Simulation summary

InGa2AlP4 (space group P-4m2) by DFT (PBEsol) => lattice constant a 3.921 Å, lattice constant c 11.15 Å, density 3.924 g/cm³, mean distance to the nearest neighbour 2.387 Å
orthorhombic Hf₃Si₃N₈ (space group Imm2), at a pressure of 4 GPa by r2SCAN meta-GGA => lattice constant a 5.679 Å, lattice constant b 6.139 Å, lattice constant c 8.769 Å, density 7.950 g/cm³, mean distance to the nearest neighbour 1.858 Å, shortest distance from Hf to its first shell of neighbours 2.021 Å
AlCl3, sheet by DFT (PBE) => lattice constant a 6.021 Å, mean distance to the nearest neighbour 2.346 Å, height between the outermost atoms 2.682 Å
hexagonal Ti₃Co₃Ge₂Si (space group P-6), (0001) plane strained biaxially by +1% by DFT (PBEsol) => lattice constant a 6.095 Å, lattice constant c 3.686 Å, density 6.914 g/cm³, mean distance to the nearest neighbour 2.406 Å, shortest distance from Si to its first shell of neighbours 2.307 Å, longest distance from Si to its first shell of neighbours 2.558 Å
Ti2HfMoC4 (space group P2/m) by r2SCAN meta-GGA => lattice constant a 5.393 Å, lattice constant b 3.118 Å, lattice constant c 5.407 Å, density 8.091 g/cm³, mean distance to the nearest neighbour 2.183 Å, β of the conventional cell 109.2 °
L10 TiGa (space group P4/mmm) by DFT (PBEsol) => lattice constant a 2.785 Å, lattice constant c 3.922 Å, density 6.420 g/cm³, mean distance to the nearest neighbour 2.779 Å
arsenolamprite (As), at a pressure of 1 GPa by PBE+D3(BJ) => lattice constant a 3.742 Å, lattice constant b 10.74 Å, lattice constant c 4.200 Å, density 5.897 g/cm³, mean distance to the nearest neighbour 2.489 Å, shortest distance from As to its first shell of neighbours 2.489 Å; vs measured: As (arsenolamprite, Cmce) at ambient pressure: density = 5.577 g/cm³ (calculated from X-ray cell); As (orthorhombic black-phosphorus type, Cmce): a = 3.64, b = 11.09, c = 4.46 Å (X-ray diffraction, on the paper's own axes)
V2O5, sheet, +3% uniaxial strain along a shortest lattice vector by DFT (PBE) => lattice constant a 3.691 Å, lattice constant b 11.04 Å, mean distance to the nearest neighbour 1.706 Å, height between the outermost atoms 4.501 Å, shortest distance from V to its first shell of neighbours 1.574 Å, longest distance from V to its first shell of neighbours 1.574 Å
AlB2-type LuB₂ (space group P6/mmm), (0001) plane strained biaxially by -1.5% by r2SCAN meta-GGA => lattice constant a 3.188 Å, lattice constant c 3.723 Å, density 9.965 g/cm³, mean distance to the nearest neighbour 2.099 Å, shortest distance from B to its first shell of neighbours 1.840 Å, longest distance from B to its first shell of neighbours 1.840 Å; vs measured: unstrained LuB2 (AlB2 type, P6/mmm): density = 9.76 g/cm³ (calculated from lattice constants); unstrained LuB2 (hexagonal, P6/mmm): a = 3.246, c = 3.704 Å
O3-NaCoO2 (space group R-3m), at 5 GPa by DFT (PBE) => lattice constant a 2.901 Å, lattice constant c 15.36 Å, density 5.069 g/cm³, mean distance to the nearest neighbour 2.030 Å; vs measured: NaCoO2 (O3 three-layer trigonal, R-3m) at ambient pressure: a = 2.889, c = 15.609 Å (single crystal, hexagonal setting, single-crystal diffraction)
C40 VSi₂, -3% axial strain in the [11-20] direction by DFT (PBE) => lattice constant a 4.549 Å, lattice constant c 6.392 Å, density 4.743 g/cm³, mean distance to the nearest neighbour 2.487 Å, shortest distance from V to its first shell of neighbours 2.501 Å, longest distance from V to its first shell of neighbours 2.686 Å; vs measured: unstrained VSi2 (C40, P6222): a = 4.57, c = 6.37 Å, density = 4.63 g/cm³
LiAgCl2 (space group R-3m), +0.8% uniaxial strain along [1-100] by DFT (PBEsol) => lattice constant a 3.740 Å, lattice constant c 18.41 Å, density 4.170 g/cm³, mean distance to the nearest neighbour 2.604 Å, shortest distance from Ag to its first shell of neighbours 2.714 Å, longest distance from Ag to its first shell of neighbours 2.720 Å